{"formula": "RbLiTe", "sg": "P4/nmm", "xc": "mBEEF", "volume [Å^3/atom]": 32.4}
{"formula": "ScPt8", "sg": "I4/mmm", "xc": "DFT (r2SCAN)", "density of states N(E) averaged over approximately EF ± 0.2 eV [states/eV per atom]": 0.908}
{"formula": "CuZr2As3", "sg": "P-4m2", "xc": "hybrid DFT (HSE06)", "B0 [GPa]": 120}
{"formula": "B5N2P2As", "sg": "I-4m2", "case": "-2% uniaxial strain along [001]", "xc": "DFT-PBEsol", "volume [Å^3/atom]": 9.4}
{"formula": "Bi2OS2", "sg": "P4/nmm", "xc": "HLE17", "computed minimum vertical band gap [eV]": 1.404, "experiment": "band gap = 0.99 eV (tetragonal layered, CeOBiS2 type, powder, diffuse reflectance)"}
{"formula": "CdAu2Sn", "sg": "Pm", "xc": "DFT-PBEsol", "B0 [GPa]": 93}
{"formula": "BaScGeF", "sg": "P4/nmm", "xc": "hybrid DFT (HSE06)", "remark": "doubtful", "harmonic average of the effective mass of holes over crystal directions [mₑ]": 2.989}
{"formula": "HfP2", "sg": "P6/mmm", "xc": "HISS", "density of states N(E) averaged over approximately EF ± 0.2 eV [states/eV per atom]": 0.458, "Fermi velocity averaged over the Fermi surface [10⁵ m/s]": 9.548}